Ge2Se3SnY6 in C2/m by r2SCAN+rVV10 → 450 nm reflectance 34 %, 550 nm reflectance 35 %, 633 nm reflectance 36 %, 650 nm reflectance 37 %
In2IrLa6 in P-62m by r2SCAN → mean net atomic charge of La from Bader analysis 0.91 e, mean net atomic charge of Ir from Bader analysis -2.22 e, mean net atomic charge of In from Bader analysis -1.62 e
C6H7N2NaO6 in P-1 by r2SCAN+rVV10 → hole mass mh at 16 degrees from [1−11] 8.5 m_0, hole effective mass at 22° from the a* axis 27 m_0, hole mass mh at 10 degrees from [011] 32 m_0
Ba2PtAg3 in Fmmm by r2SCAN → mean atomic volume 28 A^3/atom
Br7Ce2Na2 in Imm2 by HSE06 → calculated min. direct gap 1.19 eV
AgO9P3 in C222_1 by HSE06 → calculated min. direct gap 1.60 eV
CaLaAuGe in F-43m by HSE06 → calculated band gap with SOC 0.00 eV
Au3IK4 in R-3m by r2SCAN → formation energy from the elements -0.6 eV atom⁻¹
Ca4O6Ru in R-3c by r2SCAN → largest local spin moment inside an integration sphere 1.14 μB, mean spin-splitting energy over the uppermost 1 eV of the occupied bands 0.001 eV, mean spin splitting ⟨ΔEs⟩ of the empty bands (lowest 1 eV) 0.003 eV, stabilization energy of the best altermagnetic state over the best competing magnetic state 4.0 meV per magnetic atom
GaSn3Sr4 in Pmm2 by r2SCAN → CIE 1976 lightness 73, color coordinate a* -4, CIELAB b* 2, CIE 1976 a,b chroma 4
Rb2PuAs2O6 in C2/m by r2SCAN → mean atomic volume 21 A^3/atom
CaLaZn4 in Immm by r2SCAN → zz component of the Ca electric-field-gradient tensor in its principal axis system -1.28 ×10²¹ V/m², quadrupole asymmetry parameter for calcium 0.83, magnitude of e²qQ/h at the Ca site 1.26 MHz, max. NQR freq. (Ca) 0.250 MHz, zz component of the La electric-field-gradient tensor in its principal axis system 7.39 ×10²¹ V/m², quadrupole asymmetry parameter for lanthanum 0.25
Ru5Ta6V in Cmmm by r2SCAN → zz component of the V electric-field-gradient tensor in its principal axis system -0.45 ×10²¹ V/m², quadrupole asymmetry parameter for vanadium 0.38, magnitude of e²qQ/h at the V site 0.563 MHz, max. NQR freq. (V) 0.119 MHz
Ag5Li5Sr2 in Pmmm by r2SCAN → Ag 4d electron count per atom (filled states) 9.9, barycentre of the filled part of the Ag 4d band referenced to the Fermi energy -4.91 eV
CMg2NTi4 in P-3m1 by r2SCAN → 450 nm reflectance 41 %, 550 nm reflectance 43 %, 633 nm reflectance 49 %, 650 nm reflectance 49 %
H2Te2S4 in P1 by r2SCAN+rVV10 → effective electron mass at 23° to the [110] direction 0.23 m_0, effective electron mass at 12° to the [1−10] direction 2.1 m_0, effective mass of electrons at an angle of 9° to the normal of the ab plane 5.5 m_0
Fe4Ti3Zn in P4/mmm by r2SCAN → Fe–Zn nearest-neighbor distance 2.55 Å, Ti–Fe nearest-neighbor distance 2.60 Å
Br5PbRbTl2 in Immm by r2SCAN shifted to the HSE06 gap with spin–orbit coupling → refractive index extrapolated to infinite wavelength 2.11, ε∞ 4.46, refractive index at 589 nm 2.33, optical anisotropy Δn in the long-wavelength limit 0.119, double refraction for 589 nm light 0.148, direct absorption edge (α = 1 μm⁻¹) 2.36 eV
C12H18N6O in C2/c by r2SCAN+rVV10 → density of states effective mass for electrons 10 m_0, effective density of states for electrons at T = 300 K 8e+20 per cm³, energy distance from the lowest conduction band to the next 0.00 eV, effective hole mass 2.0 m_0, density-of-states mass md* for holes 4.8 m_0, effective DOS Nv (T = 300 K) 2.6e+20 per cm³
HfPdSn in P6_3mc by r2SCAN → CIE 1976 lightness 75, color coordinate a* 1, CIELAB b* 2, CIE 1976 a,b chroma 2
Ge3La2PdZn4 in P-4m2 by r2SCAN → σ_abs/V for a small spherical nanoparticle in water at λ = 400–700 nm 12 μm²/μm³, σ_abs/V for a small spherical nanoparticle in water at λ = 700–1350 nm 4.7 μm²/μm³
AgInW2O8 (silver indium tungsten oxide) in C2/c by r2SCAN → calculated min. direct gap 2.27 eV, calculated band gap with SOC 2.16 eV; vs experiment: AgInW2O8 (phase not stated): band gap = 3.12 eV; AgInW2O8 (P2/c): band gap = 3.12 eV (nanostructure, UV-vis diffuse reflectance)
Cs3SbS4 in Pnma by r2SCAN+rVV10 → second-order elastic constant C44 6.9 GPa, second-order elastic constant C55 6.7 GPa, second-order elastic constant C66 8.8 GPa
Ir3Ge7-type trimolybdenum heptaantimonide by r2SCAN → shear modulus 56.5 GPa, Young's modulus E 146 GPa, Poisson's ratio ν 0.29, density 8.51 g/cm^3, K 116 GPa, AU 0.17; vs experiment: bulk modulus = 112 GPa (cubic, single crystal, 300 K, inelastic x-ray scattering group velocities)